Computed values

hcp Co (No. 194), (202̄1)-oriented surface / r²SCAN / vacuum work function 4.7 eV; vs experimental value: Co (P63/mmc): work function = 5 eV (UPS)
YAgTa2Te6 (P21/m) / r2SCAN+rVV10 / ΔH_f -0.5 eV/atom
NiP2Se7 (C2/m) / r2SCAN+rVV10 / largest atomic magnetic moment 1.32 μ_B / μ_0M 0.00 T / energy of the lowest non-ferromagnetic order relative to the ferromagnetic state -59 meV per magnetic atom
orthorhombic Mg₅Ni₂O₈ (No. 71), start: r²SCAN / spin-polarised G₀W₀@r2SCAN (with r2SCAN+U's spin-orbit coupling added) / r2SCAN+G0W0 band gap with SOC 2.46 eV / energy separation between spin-up and spin-down conduction band minima from single-shot GW on r2SCAN with SOC 0.00 eV / energy of the lowest unoccupied d level above the conduction band minimum (G0W0 on r2SCAN, with SOC) 0.00 eV
layered perovskite Sr₂RuO₄ (No. 139) / r²SCAN / theoretical density 5.88 g/cm³ / decomposition energy (negative if stable) -11 meV atom⁻¹ / cohesive energy (E_coh) 5.39 eV/atom / DOS at E_F 0.22 per eV per atom; vs experimental value: density = 5.911 g/cm³ (K2NiF4 type)
monoclinic LuMoO₄F (No. 14) / G₀W₀@r2SCAN, before the exciton / computed G0W0 band gap without excitonic effects 6.38 eV
RaBaCaIrO6 (F-43m), (111) surface / r²SCAN / surface formation energy 1.1 J/m²
PrZn3WN5 (Pna21) / r²SCAN / ΔH_f -0.6 eV/atom
rhombohedral MgBe₁₂C₅N₂ (No. 166) / HSE / computed energy band gap 2.3 eV
hexagonal NbFeB (No. 189), double counting: fixed, bands: r2scan, kelvin: 600 / r2SCAN+DMFT at 600 K with a fixed double counting, paramagnetic / paramagnetic DMFT band gap 0.0 eV / largest persistent on-site moment along one axis in the paramagnetic DMFT solution 0.43 μ_B / largest equal-time local moment ⟨m_z²⟩^(1/2) from dynamical mean-field theory (DMFT) 1.75 μ_B
trigonal Na₂MgSc₂Te₅ (No. 156) / r2SCAN+rVV10 (remark: the crystal is unstable) / tellurium release energy referenced to solid Te 1.86 eV per Te atom
triclinic K₅SiN₃ (No. 2) / r²SCAN / theoretical density 1.31 g/cm³ / decomposition energy (negative if stable) 56 meV atom⁻¹ / cohesive energy (E_coh) 2.96 eV/atom / DOS at E_F 0.28 per eV per atom